Calculated properties

HSEsol predicts that Ag3Se4Cl [C2] has a ρ_calc of 5.64 g/cc and a decomposition energy (negative if stable) of 63 meV/atom. r2SCAN, from the Fermi surface gives VMo4Si3 [I4/mcm] an average unscreened plasma frequency of 3.03 eV. r2SCAN+rVV10 gives Hg2Zn2Te3Se [C2] a ΔE_f of -0.38 eV/atom. phonons alone in r2SCAN, at 300 K predicts that Ti6C2N [P4_2/mnm] has an electronic mean free path ℓ at room temperature from r²SCAN, with any spin–orbit coupling correction included of 4.8 nm and an intrinsic (phonon-limited) resistivity ρ_e-ph at room temperature (r²SCAN plus SOC correction, if any) of 27.58 μΩ cm. Experiment gives BaGa2SiS6 (trigonal, R3) a density of 3.622 g/cm³ (calculated from lattice parameters, X-ray). r2SCAN+rVV10 gives BaGa2SiS6 [P1] a ρ_calc of 3.64 g/cc, a decomposition energy (negative if stable) of -18 meV/atom and an energy of cohesion of 4.40 eV/atom. r²SCAN predicts that Pr2SiO4(CN2) [P-1] has a bulk modulus K of 101 GPa. HSE06 predicts that NdZn3P3 [P6_3/mmc] has a high-frequency dielectric constant ε_∞ of 11.40, a frequency of the softest optical mode at the Brillouin-zone center of -17 cm-1 and a highest zone-centre vibrational frequency including the LO shift of 355 cm-1. r²SCAN predicts that Fe3Ge [Pm-3m] has a shear modulus of 74 GPa and a Young's modulus (Y) of 193 GPa. HSE06+D3 gives As2SeS2 [R-3m] a ΔE_f of -0.04 eV/atom. DD-r2SCANH with spin-orbit coupling predicts that zinc silicate [I-42d] has an offset of the lowest direct gap above the band gap computed with DD-r²SCANH of 0.07 eV. HSE06 predicts that magnesium zirconate [R3c] has a ΔE_f of -3.24 eV/atom. r²SCAN gives SrScO(BO3) [Pnma] an average volume per atom of 12.5 A^3/atom. As measured, CaCrO3 (Pnma) has a Néel temperature of 90 K (perovskite). HSE06 fit to orders, Monte Carlo predicts that orthorhombic perovskite CaCrO3 (transition: Néel) has an antiferromagnetic ordering temperature T_N by HSE06 total-energy mapping of 76 K. Measurements on LaWN3 (R3c) find a smallest direct gap of 2.2 eV (powder). HSE06 predicts that rhombohedral lanthanum tungsten nitride has a theoretical lowest direct bandgap of 2.27 eV. In the lab, ScSi (Cmcm) shows a density of 3.363 g/cm³ (X-ray). r²SCAN predicts that ScSi [Pnma] has a ρ_calc of 3.36 g/cc, a decomposition energy (negative if stable) of 6 meV/atom, an energy of cohesion of 5.21 eV/atom and an electronic density of states at the Fermi level N(E_F) of 0.45 per eV per atom. r2SCAN's bands fitted to HSE06's (with spin-orbit coupling) gives CuTaO3 [C2/m] (temperature: 300, bands: hse06, carriers: electrons, doping: 19) an energy gap E_g of the band structure used, at the HSE06+SOC level of 2.91 eV.